With HSE06@PBE, we obtain for a free-standing 2D crystal of MoSeTe (+2.4% equibiaxial in-plane strain) (remark: doubtful) an ionization potential (IP) of 5.7 eV.
Calculations on orthorhombic Ge2Ni4Sn2Y3 in #71 with GGA-PBE yield a maximum atom-resolved spin moment of 0.000 μ_B.
Calculations on YTiFe4 in F-43m with PET-OMat-S (machine-learned potential) yield a volume per atom of 14 A^3/atom.
With GLLB-SC, we obtain for monoclinic CO6Si2 in #5 a direction-averaged hole mass mh (harmonic mean) of 3.217 m_e.
With revPBE+D3, we obtain for a free-standing 2D crystal of BN an E_vac − E_CBM of 1.1 eV.
Calculations on rhombohedral Au3SSe3Ta in #160 with GGA-PBE yield a softest optical mode frequency at q = 0 (negative if unstable) of 26.90 cm⁻¹.
With MACE-MPA-0 (machine-learned potential), we obtain for tetragonal CdCuNiTi in #99 a bulk modulus B0 of 103 GPa.
With PET-OMAD-S (machine-learned potential), we obtain for a sheet of NbWTe4 (-1.5% biaxial strain in its plane) (remark: without LO-TO splitting) a top zone-centre optical mode of 268 cm⁻¹.
With AM05, we obtain for WMo in R3 (-2.4% biaxial strain in the (10-10) plane) a D(E) averaged from about 0.2 eV below to about 0.2 eV above EF of 0.515 states/eV per atom.
With HSEsol, we obtain for monoclinic FePS3 in #12 (remark: not the ground state) a computed lowest direct band-gap energy E_dir of 2.619 eV and a maximum atom-resolved spin moment of 3.501 μ_B. In experiments on FePS3 (C2/m), the ordered moment is 4.52 μB (monoclinic layered, single crystal, for Fe, 2 K, single-crystal neutron diffraction).
With GGA-PBE, we obtain for rhombohedral AlLaO6Sc2 in #146 (under 3 GPa) an electron band mass of 1.32 m_e.
Calculations on HfN in P63/mmc (at 5 GPa, started as P63/mmc) with GGA-PBEsol yield a length of lattice vector a of 3.102 angstrom, a cell length c of 5.349 angstrom, a crystallographic density Dx of 14.34 g cm⁻³, an average nearest-neighbor distance of 2.235 angstrom and a shortest distance between hafnium and a neighbouring atom of 2.235 angstrom. When HfN (Fm-3m) at ambient pressure is measured, the density is 14 g/cm³.
Calculations on hexagonal AsSe4V in #187 with PBE+D3(BJ) yield a formation enthalpy of -0.2 eV atom⁻¹.
With r²SCAN, we obtain for CGeSi10 in Cm a crystallographic density Dx of 2.735 g cm⁻³, an average nearest-neighbor distance of 2.214 angstrom, a length of lattice vector a of 13.93 angstrom, a b of 3.711 angstrom, a cell length c of 8.940 angstrom and an angle β between the conventional lattice vectors a and c of 106.3 °.
With optB88-vdW, we obtain for orthorhombic GeO6Ti2 in #21 (at the lattice parameters of GeHf2O6) a computed lowest direct band-gap energy E_dir of 2.937 eV.
With GGA-PBEsol, we obtain for monoclinic Br2ClGe3I6Rb3 in #8 a smallest first-neighbour distance of bromine of 2.527 angstrom and a longest Br–X distance (X = first-shell neighbor) of 2.552 angstrom.